Lu₂O₂Te in Amm2 was studied in r²SCAN, where its calculated lowest direct bandgap equals 2.20 eV.
Within r2SCAN+rVV10, MgBe₁₂C₅N₂ in I-4m2 is found to have a bulk modulus of 194 GPa.
W₅ReSi in P4/nmm was studied in r²SCAN, where its heat of formation equals -0.08 eV/atom.
Within r2SCAN+rVV10, Na4Li3Ba8AgTe8F8 in P-42m is found to have a modulus of elasticity in tension of 53 GPa.
Within r²SCAN, Y-247 (Ba₄Y₂Cu₇O₁₄) is found to have a crystallographic density D_x of 6.13 g/cc, an E_hull (compound itself excluded from the hull) of -1 meV atom⁻¹, a cohesive energy of the solid of 5.09 eV/atom and a DOS at the Fermi level of 0.15 per eV per atom.
Within r²SCAN, L12 TiIr₃ is found to have a heat of formation of -0.78 eV/atom.
CuAs2O4 in P42/mbc was studied in r²SCAN, where its bulk modulus equals 35 GPa.
ordered ZnTe₀.₅Se₀.₅ in I-42d was studied in HSE06, where its magnetic moment per atom equals 0.00 μ_B/atom.
MnSnO4 in P21/c was studied in r2SCAN+rVV10, where its heat of formation equals -1.97 eV/atom.
Sc₃HfC₂ in R-3m was studied in r²SCAN, where its heat of formation equals -0.61 eV/atom.
Within r²SCAN, BaSrCaH₄F₂ in I4mm is found to have a mean atomic volume of 16.8 Å³ per atom.
BiTi₆S₁₃Cl in P1 was studied in HSE06+D3, where its mean atomic volume equals 19.2 Å³ per atom.
Experimentally, AgSbO3 (Fd-3m) has a band gap of 2.3 eV (powder, spectroscopic ellipsometry) and an optical gap of 2.3 eV (at room temperature, by spectroscopic ellipsometry, on a polished pressed pellet). AgSbO₃ in Fd-3m was studied in HSE06, where its calculated lowest direct bandgap equals 2.12 eV and its calculated band-gap energy (incl. SOC) equals 2.00 eV.
BaBeTe₂ in I4/mcm was studied in r2SCAN+rVV10, where its elastic shear modulus equals 29 GPa and its modulus of elasticity in tension equals 71 GPa.
Within r2SCAN+rVV10, Cs₄CdSb₄As₁₀ in C2 is found to have a magnetic moment per atom of 0.00 μ_B/atom.
Ba2NiPtO6 in Pmn21 was studied in r2SCAN+U, where its mean atomic volume equals 14.4 Å³ per atom.